First-principles data

Cr3Ge in Pm-3n ((111)-plane biaxial strain: -3%) was studied in PBEsol, where its average DOS within approximately ±0.2 eV of the Fermi level equals 0.721 states/eV per atom, its energy difference ΔE with respect to the unstrained lattice equals 32.84 meV/atom and its average in-plane stress (tensile positive) equals -15.86 GPa.

SrPbZnO2ICl in Cm was studied in PBEsol, where its bulk modulus B0 equals 29 GPa.

Within B3LYP, GaAl2P3 in Imm2 (under uniaxial strain of +2% in the [100] direction) is found to have a calculated electronic band gap of 2.79 eV.

Within PBEsol, InSb (under uniaxial strain of +1.2% in the [110] direction) is found to have a mean atomic volume of 34.4 A^3/atom. Measurements on unstrained InSb (F-43m) find a volume of 33.85 Å³/atom (diffraction).

Within LDA, CsO4I in F-43m is found to have a ΔHf of -0.75 eV atom⁻¹.

BaZnAl3 in I4mm was studied in r²SCAN, where its lowest zone-centre optic mode frequency (negative when imaginary) equals 106.1 cm⁻¹.

Within BEEF-vdW, ordered Cd0.75Hg0.25S0.5Te0.5 in R3m is found to have a calculated electronic band gap of 0.00 eV.

Within HSE06, Ag2CuSbO4 in P1 (remark: doubtful) is found to have a calculated electronic band gap of 0.39 eV.